First-principles data

DFT (r2SCAN) predicts that D022 NbGa₃ (15 GPa) (remark: without LO-TO splitting) has a top optical phonon of 290 cm⁻¹.

PBE+U predicts that NaBa₄V₃O₁₂ (Im3̄m, No. 229) has an energy of formation of -2.8 eV per atom.

DFT (r2SCAN) gives In₃Cu₅O₄ (Cm, No. 8) (ε_biax = -3% in the (010) plane) (remark: doubtful: the average over energy may be far from the value at the Fermi level itself, and can even change the other way) a density of states within about 0.4 eV of the Fermi level of 0.173 states/eV per atom.

PET-OMat-S (machine-learned potential) predicts that wurtzite AlSb (P63mc) (remark: without LO-TO splitting) has a top optical phonon of 309 cm⁻¹. Experiment gives AlSb (F-43m) a highest zone-centre phonon of 319 cm⁻¹ (infrared reststrahlen reflectivity).

DFT (LDA) predicts that ordered In₀.₅Sc₀.₅N (P3m1, No. 156) has a mean electron mass of 0.22 electron masses.

PW91 gives CuIn4 (I4/mmm) a density of states within about 0.2 eV of the Fermi level of 0.403 states/eV per atom.

HSE06@PBE gives Na₄BN₂Cl (P4/mmm, No. 123) a calculated band gap of 2.0 eV.

DFT (PBEsol) gives CaTiCl5 (C2/c) (+1.5% uniaxial strain along [001]) a longest distance from Ti to its first shell of neighbours of 2.439 Å and a mean transverse strain of -0.390 %.

DFT (PBE) predicts that Cs₂RbI₃ (I4/mmm, No. 139) (+3% strain along the [001] axis, no transverse cell relaxation) (remark: without LO-TO splitting) has a top optical phonon of 61 cm⁻¹.

HSE06@PBE gives Hf2GeSiO8 (I-4) a calculated smallest direct gap of 6.692 eV.

DFT (PBEsol) predicts that PbSiGe₂ (R3m, No. 160) has a density of 6.066 g/cm³, a mean distance to the nearest neighbour of 2.484 Å, a lattice constant a of 4.168 Å, a lattice constant c of 20.77 Å and a mean distance from the Pb site to its 4 nearest neighbours of 2.665 Å.

r2SCAN+D4 predicts that spinel CdIn2O4 (Fd-3m) has a calculated band gap of 1.6 eV.

rSCAN predicts that barium dioxide (Fm3̄m, No. 225) (remark: doubtful: it includes the strain energy of another functional's geometry) has an energy relative to the I4/mmm structure of 1006 meV/atom.

DFT (PBE) gives Fe₂PtPdNi₈ (P2/m, No. 10) (ε_biax = +3% in the (001) plane) a lattice constant a of 5.304 Å, a lattice constant b of 3.712 Å, a lattice constant c of 7.964 Å, a density of 9.886 g/cm³, a mean distance to the nearest neighbour of 2.499 Å and a shortest distance from Ni to its first shell of neighbours of 2.473 Å.

DFT (PBE) gives In2Ga3N2As3 (Imm2) (-0.5% uniaxial strain along [100]) a lattice constant a of 3.861 Å, a lattice constant b of 3.882 Å, a lattice constant c of 26.99 Å, a density of 5.678 g/cm³, a mean distance to the nearest neighbour of 2.317 Å and a shortest distance from As to its first shell of neighbours of 2.432 Å.

MACE-MPA-0 (machine-learned potential) gives Pr2CuS4 (I4/mmm) (at 2 GPa) a volume of 21 Å³ per atom.

DFT (PBE) gives AgScPBr (R3m, No. 160) a volume of 24 Å³ per atom.

PET-OMat-S (machine-learned potential) gives ordered Ge₀.₅Si₂.₅N₄ (I4̄, No. 82) a volume of 10 Å³ per atom.

DFT (r2SCAN) predicts that ordered Al₀.₂₅Ga₀.₇₅P (P4̄3m, No. 215) (ε_biax = -2.4% in the (001) plane) has a mean electron mass of 0.32 electron masses.

rev-vdW-DF2 predicts that TeMoO₆ (Amm2, No. 38) has a density of 5.455 g/cm³, a mean distance to the nearest neighbour of 1.851 Å, a lattice constant a of 3.830 Å, a lattice constant b of 3.778 Å, a lattice constant c of 13.45 Å and a mean distance from the Te site to its 5 nearest neighbours of 1.937 Å.

PET-OMat-S (machine-learned potential) gives CuBiTe₂ (R3m, No. 160) a lowest optical phonon at the zone centre (negative if imaginary) of 20.07 cm⁻¹.

DFT (PBE) predicts that LiMoP₂O₈ (P3, No. 143) has a density of 2.560 g/cm³, a mean distance to the nearest neighbour of 1.589 Å, a lattice constant a of 5.004 Å, a lattice constant c of 8.759 Å and a shortest distance from Mo to another atom of 1.943 Å.

DFT (PBEsol) gives chalcopyrite copper indium selenide (I4̄2d, No. 122) (+1.5% [100]/[001] shear strain) an energy relative to the unstrained cell of 0.533 meV/atom.

hybrid DFT (HSE06) gives a two-dimensional structure of CdH₂O₂ an electron affinity of 1.7 eV.